crystal; symmetry; system; experiment; functional; remark; computed band gap [eV]
wurtzite BeTe; -; -2.25% equibiaxial strain in (0001); unstrained BeTe (F-43m): band gap = 2.8 eV; GW (G0W0 from PBEsol); doubtful: the step to a band edge, which was taken from another method's bands, may not hold here; 2.62
tetragonal niobium oxide Nb2O5; I4/mmm; -; Nb2O5 (amorphous): band gap = 3.4 eV; DFT (PBEsol); -; 0.98
cubic BP; -; -; band gap = 2.0 eV (zinc blende); DFT-LDA; -; 1.16
monoclinic Re1 S2 Se6 W3; Pm; -; -; r²SCAN+rVV10; -; 0.00
hexagonal ordered Sn0.25Ge0.75Br2; P-6m2; -3% equibiaxial strain in (0001); -; HSE06@PBE; -; 1.90
tetragonal strontium titanium molybdenum oxide Sr2TiMoO6; I4/m; +2% equibiaxial strain in (110); -; hybrid DFT (HSE06); -; 0.00
rhombohedral N2 Si1 Zn1; R3m; -; -; DFT (PBEsol); -; 0.68
monoclinic ordered Sn0.2Ge0.4Si0.4; Cm; +1.5% equibiaxial strain in (001); -; DFT (PBEsol); -; 0.19
Cu2ZnSnSSe3; Cm; +3% biaxial strain in the (001) plane, other dimensions held; Cu2ZnSn(S0.25Se0.75)4 (alloy, kesterite, I-4): optical gap = 1.1 eV (film, solar cell absorber, S/(S+Se) ratio by EDS, external quantum efficiency); hybrid DFT (HSE06); -; 0.56
MgS; P63mc; started as P63mc; -; hybrid DFT (HSE06); -; 4.56
Ba2SrTi3O9; P4mm; +0.8% biaxial strain in the (001) plane; -; vdW-DF; -; 1.87
alpha-Li3N; -; +1% equibiaxial strain in (0001); unstrained Li3N (hexagonal alpha-Li3N, P6/mmm): band gap = 2.18 eV (single crystal, optical measurement); GW (G0W0 from PBE); -; 1.77
orthorhombic C2 Ca1 O6 Sr1; Pmc21; +0.75% equibiaxial strain in (001); -; DFT-LDA; -; 4.65
trigonal Br2 Ca1 H12 O6; P321; under uniaxial strain of +0.5% in the [0001] direction; -; HSE06@PBE; -; 5.50
trigonal S7 Se1 Sn2 W2; P3m1; -; -; SCAN; -; 0.00
ice VIII (H2O); -; -0.5% equibiaxial strain in (001); unstrained H2O (ice, P63/mmc): optical gap = 7.4 eV (ultraviolet absorption edge); DFT (r2SCAN); -; 5.95